First-principles data

Crystal, Symmetry, Case, Functional, Remark, Result, experiment
Al₂Cd₃Se₆, R3, -, PBEsol, -, directionally averaged hole effective mass (harmonic mean) 0.513 m₀; Voigt–Reuss–Hill shear modulus 15.21 GPa; VRH-averaged elastic modulus E 39.82 GPa; elastic constant C11 50.22 GPa; elastic constant C12 23.30 GPa; elastic constant C13 24.01 GPa, -
MoLiRbO₄, I4̄, -, PBEsol, -, heat of formation -2.18 eV/atom, -
AsNbO4, I41/a, -, PBEsol, without LO-TO splitting, top zone-centre optical mode 739 1/cm, -
chalcopyrite SnZnN₂, -, -0.5% biaxial strain in the (001) plane, M06-SX, -, calculated smallest valence-to-conduction band gap at the same k-point 1.605 eV; strain-induced change in total energy 0.535 meV/atom; mean in-plane normal stress in the tension-positive convention -0.849 GPa, -
CoNiS₂, P4̄m2, -, r²SCAN+rVV10, not the ground state, net spin moment 0.55 Bohr magnetons per atom, -
ZnPdAgMg, F4̄3m, on the lattice of MgRhPdZn, r²SCAN, -, mean nearest-neighbour (NN) spacing 2.642 Å; mean distance d_avg of the 8 nearest atoms from the Ag site 2.642 Å, -
AuMoTi₂, Fm3̄m, -, HSE06, -, calculated electronic band gap 0.00 eV, -
GaZnRbBr₆, P312, -, vdW-DF3-opt2, -, Voigt–Reuss–Hill shear modulus 7.26 GPa; VRH-averaged elastic modulus E 19.31 GPa; elastic constant C11 39.26 GPa; elastic constant C12 18.45 GPa; elastic constant C13 13.49 GPa, -
Zn₂AuMgSe₄, I4̄2m, -, PBEsol, -, atomic volume 23.8 A^3/atom, -
Al₂ZnAgY, I4mm, -, r²SCAN, -, DOS within ~0.2 eV of EF 0.368 states/eV per atom; unscreened plasma energy averaged over polarisation directions 5.482 eV; ωp (basal plane) 5.586 eV; intraband plasma energy for polarisation parallel to the c axis 5.268 eV; orientationally averaged ρλ figure of merit 13.38 10⁻¹⁶ Ω m²; product of resistivity and electron mean free path in the ab plane 13.00 10⁻¹⁶ Ω m², -
Rb₂Te₅, C2/m, -, r²SCAN, -, unit-cell edge length a 11.72 Å; b lattice parameter 9.279 Å; lattice parameter c 5.825 Å; calculated density 4.754 g/cm^3; mean nearest-neighbour (NN) spacing 3.096 Å; lattice angle β of the conventional cell 116.8 degrees, "a = 12.144, b = 9.124, c = 5.75 Å (experimental cell quoted from ICSD 30734, on the paper's own axes)"
LaLuS2, R3m, -, HSE06, doubtful, Fermi velocity averaged over the Fermi surface 3.986 10⁵ m/s, -
ScIn2GaN4, C2/m, -1.5% biaxial strain in the (010) plane, PBEsol, -, lowest q = 0 optical phonon frequency ν_opt (minus sign if imaginary) 119.1 1/cm; mean high-frequency relative permittivity 9.692; static refractive index n(0) averaged over directions 3.113, -
ordered Ag₂TiSTe₁.₅Se₀.₅, P1, -, r²SCAN, -, directionally averaged hole effective mass (harmonic mean) 0.568 m₀; Voigt–Reuss–Hill shear modulus 9.41 GPa; VRH-averaged elastic modulus E 25.94 GPa; νH 0.378; isotropic aggregate VP 2.974 km s⁻¹, -
CuAu₂Pt₃, P3̄m1, -, PBEsol, without LO-TO splitting, top zone-centre optical mode 245 1/cm, -
AlVCdO₄, Imma, -, r²SCAN, -, calculated density 5.449 g/cm^3; mean nearest-neighbour (NN) spacing 1.968 Å; unit-cell edge length a 5.839 Å; b lattice parameter 6.025 Å; lattice parameter c 8.812 Å; mean bond length at the Cd site for 4-fold coordination 2.138 Å, -